K$_4$H$_2$ClBr (P2/m, no. 10) / LDA / calculated min. direct gap 3.562 eV
Sn$_2$Zn$_2$Cu$_4$Se$_7$S (P1, no. 1) / HSEsol / calculated min. direct gap 0.664 eV
CsI$_2$ (C2/m, no. 12) / RS-DDH / calculated min. direct gap 3.120 eV
Al$_6$P$_5$As (C222, no. 21), +2.4% uniaxial strain along [010], other dimensions held / PBEsol / calculated min. direct gap 1.369 eV
Al$_2$Ga$_3$InAs$_6$ (Pmm2, no. 25) / HSE06 / calculated min. direct gap 1.396 eV
GeSi$_3$ (I$\bar{4}$2d, no. 122), +1.5% uniaxial strain along [100] / LC-ωPBE / calculated min. direct gap 5.188 eV / total energy per atom referenced to zero strain 2.080 meV/atom / uniaxial stress (+ tensile, − compressive) 2.243 GPa
K$_2$Rb$_2$SeS (Pmn2$_1$, no. 31), +1% biaxial strain in the (010) plane / LDA / calculated min. direct gap 1.853 eV
PbNa$_2$GeSe$_4$ (Cm, no. 8), +1.5% biaxial strain in the (010) plane / r²SCAN / calculated min. direct gap 1.808 eV
Ba2ScAgO4 (P4/mmm) / LDA / calculated min. direct gap 2.140 eV
SnCu$_2$BeTe$_4$ (I$\bar{4}$, no. 82) / HSE06 / calculated min. direct gap 0.966 eV
quartz (SiO$_2$) (P3$_2$21, no. 154), at 4 GPa / HSE06 / calculated min. direct gap 8.345 eV; vs lab value: SiO2 (P42/mnm) at ambient pressure: optical gap 8.75 eV (single crystal, 290 K, optical absorption threshold)
Au$_2$Sc$_2$Sr$_3$O$_5$Se$_2$ (I4/mmm, no. 139) / PBEsol / calculated min. direct gap 0.494 eV
AlIn$_4$PSb$_4$ (R3m, no. 160) / LAK (remark: doubtful: the gap is so narrow that the bands may be crossed or inverted) / calculated min. direct gap 0.051 eV
Al$_2$PSb (R3m, no. 160) / HISS+SOC / calculated min. direct gap 1.385 eV
NbTaGa$_2$Ba$_2$O$_{10}$ (P$\bar{1}$, no. 2), +2.4% biaxial strain in the (001) plane / DD-r2SCANH+SOC / calculated min. direct gap 5.708 eV
MgZn3O4 (P-43m), -1.5% uniaxial strain along [001] / MN15 / calculated min. direct gap 4.755 eV; vs lab value: MgZn3O4 (alloy, P63mc): band gap 3.83 eV (film, optical absorption)
delafossite AlAgO$_2$ (R$\bar{3}$m, no. 166), +2.4% biaxial strain in the (10-10) plane, other dimensions held / r²SCAN / calculated min. direct gap 2.919 eV
SnSeS$_4$ (P2/m, no. 10), at 2 GPa / r²SCAN / calculated min. direct gap 1.659 eV
CaBa$_2$H$_6$ (P$\bar{3}$m1, no. 164) / DD-PBE0 / calculated min. direct gap 4.053 eV
Al$_2$InScN$_4$ (C2/m, no. 12) / TASK / calculated min. direct gap 2.943 eV
Ag$_2$KSbSe$_3$S (Cm, no. 8) / HSE06 / calculated min. direct gap 1.621 eV
Sr2CdPbS4 (P2/m) / rev-vdW-DF2 / calculated min. direct gap 2.132 eV
Mo$_2$AgLaO$_8$ (I$\bar{4}$, no. 82) / DD-RSH-CAM / calculated min. direct gap 5.521 eV
Au$_2$KCs$_3$AsP (Pm, no. 6), -1% biaxial strain in the (001) plane / DD-r2SCANH / calculated min. direct gap 1.849 eV